LDA gives Ga-site Si in yttrium gallium telluride Y₂GaTe (C2/c) (1/10 substitution) (remark: doubtful: it includes the strain energy of another functional's geometry) a substitution energy of -0.4 eV.
GGA-PBEsol predicts that a (0 1 0)-oriented surface of strontium manganese fluoride SrMn₂F₆ (C2/m) (film 6.1 angstroms in thickness) (remark: not the ground state) has a net magnetic moment μ of 1.1 μB/atom.
HSE06+D3 predicts that a freestanding sheet of BiSeBr (P6₃mc) (3-layer slab) has a theoretical minimum direct band gap of 1.759 eV. Experimentally, BiSeBr (Pnma) has a smallest direct gap of 1.54 eV (film, room-temperature photoluminescence peak).
PET-MAD-S 1.6 (machine-learned potential) gives a neutral Ta-on-W antisite in tantalum tungsten molybdenum silicide TaW₂MoSi₈ (C2/m) (36-atom host supercell, chemical potentials taken from the elemental phases) an E_f of -0.2 eV.
LDA predicts that a (110) film of CaYIr (about 7 Å thick, with La for the outermost Ca) has a density of electronic states g(E) within roughly 0.2 eV on either side of the Fermi level of 1.159 states/eV per atom.
HSEsol gives the (110) surface of TiAgZnIn (P4mm) (4.2 Å film) a workfunction of 4.3 eV.
HSE predicts that a (0 1 0)-oriented surface of cadmium mercury zinc selenide CdHg₂Zn₂Se₅ (Imm2) (film 4.2 angstroms in thickness) has a theoretical band gap of 2.2 eV.
r²SCAN predicts that a neutral Cu-on-vanadium antisite in VCu₅Al₂ intermetallic (Pmmm) (calculated in a cell of 32 atoms) has a density of electronic states g(E) within roughly 0.4 eV on either side of the Fermi level of 0.316 states/eV per atom, a degree of spin polarisation around EF of 2.54 % and a highest spin magnetic moment among all atomic sites of 2.090 μ_B.
r²SCAN gives S-site P (next to 6 Ca) in calcium magnesium sulfide Ca₂MgS₃ (P3̄m1) (1/12 substitution) a net magnetic moment of the simulation cell (spin only) of 1 μ_B.
r²SCAN+D3(BJ) predicts that a neutral S vacancy (site 4 of 4) in TiSnS4 (P-3m1) (36-atom cell, from the pure elements) has an E_f of 2.0 eV.
B3PW91 predicts that the cadmium magnesium zinc sulfide CdMgZnS₃ (Pm) (remark: doubtful: it includes the strain energy of another functional's geometry) has a mixing energy relative to CdZn₂S₃ and CdMg₂S₃ in the R3m structure of 3.466 meV/atom.
GGA-PBEsol gives Ti4ZnGeC2 (P-6m2) a C33 of 267.6 GPa, a C44 of 81.84 GPa, a Poisson's ratio from the Hill-averaged bulk and shear moduli of 0.233, a longitudinal wave speed cL in a polycrystal of 7.066 km s⁻¹, a polycrystalline shear wave velocity of 4.170 km s⁻¹ and a Debye temperature from elastic constants of 582.0 K.